Simulation summary

1. Th3Pt intermetallic (Pnma): r²SCAN volume 29 Å³ per atom
2. chalcopyrite AlCuS2: strained cells' levels (r2SCAN, without spin-orbit coupling) electrons' deformation potential 4.0 eV
3. NaMnCl4 (P2/c), temperature: 300: r2SCAN+rVV10 share of the heat-carrying phonons' scattering that is by four-phonon collisions at 300 K by the Boltzmann equation in r2SCAN 23.2 %, free path beyond which half of the heat is carried at 300 K by the Boltzmann equation in r2SCAN 3.1 nm
4. double perovskite CuO6Sr2Te: r²SCAN density 6.11 g/cm³, energy above competing phases -3 meV/atom, cohesive energy 4.71 eV/atom
5. ThSb2 (P4/nmm): r2SCAN+rVV10 volume 30 Å³ per atom [observed: volume 28.97 Å³/atom (diffraction)]
6. AgBSe2 (I-42d): r2SCAN+rVV10 with the gap of HSE06, with independent particles highest principal refractive index at 1550 nm 2.85
7. TlScSe2 (R-3m): r2SCAN+rVV10 bulk modulus 51 GPa
8. FK2S2V (P2/m), temperature: 300: r²SCAN share of the heat-carrying phonons' scattering that is by four-phonon collisions at 300 K by the Boltzmann equation in r2SCAN 24.3 %, free path beyond which half of the heat is carried at 300 K by the Boltzmann equation in r2SCAN 2.3 nm
9. ordered Mg0.5Cd0.5Te0.25Se0.75 (C2): HSEsol electronic permittivity 5.37, lowest optical vibration at Γ 51 cm⁻¹, highest vibration at Γ, with the longitudinal shift 312 cm⁻¹
10. Sr3TiTa4O15 (Pc): TASK theoretical excess of the least direct gap over the band gap in TASK 0.46 eV
11. TlAgO2 (thallium silver oxide) (R-3m): r²SCAN (remark: without scattering by electrons) lattice thermal conductivity along a at 300 K by the Boltzmann equation in r2SCAN 5.58 W/(m K), lattice thermal conductivity along b at 300 K by the Boltzmann equation in r2SCAN 5.58 W/(m K), lattice thermal conductivity along c at 300 K by the Boltzmann equation in r2SCAN 8.08 W/(m K), mean lattice thermal conductivity with one isotope of each element at 300 K by the Boltzmann equation in r2SCAN 6.43 W/(m K), lattice thermal conductivity in its best direction at 300 K by the Boltzmann equation in r2SCAN 8.08 W/(m K)
12. CaEuNbO6Tb (P-1): r²SCAN (remark: 4f moments left out) largest atomic moment 6.59 μB, magnetisation 0.00 T, lead of parallel spins over the best other order -3 meV per magnetic atom